BaAl2ZrO6 (space group P4/mmm), at 2.5 GPa
functional: GGA-PBEsol
lattice parameter a: 3.730 Å
c-axis length: 7.427 Å
calculated density: 6.083 g/cm^3
average nearest-neighbor distance ⟨dNN⟩: 1.991 Å
distance from oxygen to the closest atom in its first coordination shell: 1.802 Å
d_max from O to its first coordination shell: 1.911 Å

hexagonal SnTi3
functional: GGA-PBEsol
lattice parameter a: 5.836 Å
c-axis length: 4.697 Å
calculated density: 6.288 g/cm^3
average nearest-neighbor distance ⟨dNN⟩: 2.880 Å
distance from tin to the closest atom in its first coordination shell: 2.906 Å
d_max from Sn to its first coordination shell: 2.918 Å
lab value: a = 5.916, c = 4.764 Å (hexagonal D0_19, literature value), density = 6 g/cm³